DFT results

rhombohedral LaAlO3 in R-3c was studied in HSE06, where its calculated band gap equals 5.55 eV. Experimentally, it has a band gap of 5.6 eV (single crystal, optical measurement).
MoSnS₂Se₂ in P6̄m2 (P = 6 GPa) was studied in PBE+D3(BJ) (remark: doubtful: the gap is so narrow that the bands may be crossed or inverted), where its calculated band gap equals 0.02 eV.
Ge₇Si₃ in R3m was studied in HSE06, where its calculated band gap equals 1.08 eV.
Mg₃Zn₄O₇ in R3m (ordered, space group R3m, 43% unlike pairs) was studied in PBE, where its calculated band gap equals 1.35 eV.